orthorhombic CuLuYbSe3 [Cmcm]; r2SCAN+rVV10; magnetic moment per atom: 0.0 Bohr magnetons per atom
tetragonal Bi2K3O2F5 [I4/mmm]; r²SCAN; ε∞ (r2SCAN): 2.98
Ba3SnO5 [I4/mcm]; HSEsol; magnetic moment per atom: 0.0 Bohr magnetons per atom
hexagonal Hg2La [P6/mmm]; PBE; mean atomic volume: 27 A^3/atom [lab value: volume 25.83 Å³/atom (diffraction)]
LaNi2Ge [P63/mmc]; r²SCAN; mean atomic volume: 18 A^3/atom
monoclinic Al2Te5 [C2/m]; r2SCAN+rVV10; D_calc: 5.05 g/cc; ΔE vs. competing phases: -8 meV atom⁻¹; cohesion energy: 3.24 eV per atom
Mn3Sb2S6 [C2]; r2SCAN+rVV10; calculated band gap Eg: 1.1 eV
tetragonal RaNaSF [P4/nmm]; r²SCAN; heat of formation: -2.6 eV per atom
Nowotny–Juza lithium zinc arsenide; HSEsol; calculated min. direct gap: 1.58 eV; D_calc: 4.83 g/cc; ΔE vs. competing phases: -120 meV atom⁻¹ [lab value: band gap 1.51 eV, density 4.58 g/cm³ (zincblende)]
orthorhombic Pb2RhGd [Cmcm]; r²SCAN; mean atomic volume: 24 A^3/atom
cubic lanthanum orthotellurate (La2TeO6) [Fm-3m]; PBE; magnetic moment per atom: 0.0 Bohr magnetons per atom
rhombohedral lithium metaborate (LiBO2) [R-3]; r²SCAN; D_calc: 2.12 g/cc; ΔE vs. competing phases: 57 meV atom⁻¹; cohesion energy: 5.87 eV per atom [lab value: LiBO2 (P21/c): density 2.18 g/cm³]